Computed values

RPBE gives FeCoSi4 in R-3m (at 5 GPa) a density of states within about 0.2 eV of the Fermi level of 0.568 states/eV per atom.

DFT-PBEsol gives rutile ruthenium dioxide (+2.4% isotropic strain within the (001) plane) a volume of 10.6 Å³ per atom. Experiment gives unstrained RuO2 (P42/mnm) a volume of 10.45 Å³/atom (diffraction).

DFT-PBE gives Co3Ag3Sn2 in #160 (alternating spin-up and spin-down (10-10) planes) a density of 9.397 g/cm³ and a mean distance to the nearest neighbour of 2.620 Å.

DFT-PBEsol gives YGaAlN3 in #44 a hole mass (harmonic mean over directions) of 0.404 m_e.

DFT (r2SCAN) gives NbSi3C4 in #156 an energy of formation of -0.11 eV per atom.

DFT (LDA) gives CdI2 (cadmium iodide) in #166 (P = 3 GPa) a volume of 31.0 Å³ per atom. In experiments on CdI2 (P3m1) at ambient pressure, the volume is 35.47 Å³/atom (diffraction).

HSE06@PBE predicts that Zn2SSe in #115 (-2.4% biaxial (001) strain at constant perpendicular cell length) has a calculated smallest direct gap of 2.920 eV.

DFT-PBEsol gives Al6NP2As3 in #156 a lattice constant a of 3.827 Å, a lattice constant c of 18.77 Å, a density of 3.226 g/cm³ and a mean distance to the nearest neighbour of 2.280 Å.

DFT-PBE gives RbLiS in #194 a volume of 25.6 Å³ per atom. In experiments on RbLiS (P4/nmm), the volume is 23.67 Å³/atom (diffraction).

GFN1-xTB (tight binding) gives PdNi3Si4 in #6 (remark: doubtful: it relaxed to a cell whose proportions differ from the given one's by over 8%; without LO-TO splitting) a top optical phonon of 322 cm⁻¹.

PET-MAD-S 1.6 (machine-learned potential) gives SnGe in #166 (+2.25% axial strain in the [11-20] direction) an energy relative to the unstrained cell of 3.231 meV/atom and a uniaxial stress, positive in tension of 1.615 GPa.

DFT-PBEsol predicts that AgCuIn4 in #97 has a density of states within about 0.2 eV of the Fermi level of 0.415 states/eV per atom.

DFT-PBEsol predicts that PtPdSi in #119 (remark: without LO-TO splitting) has a top optical phonon of 332 cm⁻¹.

DFT-PBEsol predicts that Ba2FeNbO6 (barium iron niobate) in #123 (+1% axial strain in the [100] direction) (remark: not the ground state) has a volume of 13.1 Å³ per atom.

SevenNet-l3i5 (machine-learned potential) gives MgGe2PbO5 in #156 (remark: doubtful: it includes the strain energy of another functional's geometry) an energy of formation of -1.10 eV per atom.

PET-OMat-S (machine-learned potential) predicts that a 2D sheet of WSe2 (tungsten diselenide) has a mean in-plane Young's modulus of the sheet of 105.3 N/m.

DFT-PBE predicts that Li3AuO in Pm-3m has a volume of 12.5 Å³ per atom.

DFT-PBEsol gives CaSiO3 (calcium metasilicate) in #221 (at the lattice parameters of PbSiO3) a shear modulus (Hill average) of 112.7 GPa, a Young's modulus (Hill average) of 267.1 GPa, an elastic constant C11 of 224.4 GPa, an elastic constant C12 of 99.71 GPa and an elastic constant C44 of 167.4 GPa.

DFT-PBEsol gives VZn2Ge in #123 a net moment of 0.17 μB per atom.

DFT (r2SCAN) gives SnGe2Si3N8 in #5 (-1.6% isotropic strain within the (001) plane) a calculated smallest direct gap of 3.001 eV.

GW (G0W0 from PBE) predicts that cubic strontium fluoride in #225 (P = 8 GPa) has a calculated smallest direct gap of 10.58 eV.

DFT-PBE predicts that RhCo2 in P-6m2 (+2% uniaxial strain along [0001]) has a lattice constant a of 2.603 Å, a lattice constant c of 25.32 Å, a density of 9.871 g/cm³, a mean distance to the nearest neighbour of 2.535 Å, a shortest distance from Rh to its first shell of neighbours of 2.603 Å and a longest distance from Rh to its first shell of neighbours of 2.655 Å.

DFT (r2SCAN) predicts that Li4GeCO6 in #5 has a mean electron mass of 1.30 electron masses.

AM05 gives magnesiochromite (magnesium chromite) (remark: not the ground state) a largest spin moment on one atom of 2.909 μB. Experiment gives it an ordered moment of 2.2 μB (spinel, for Cr).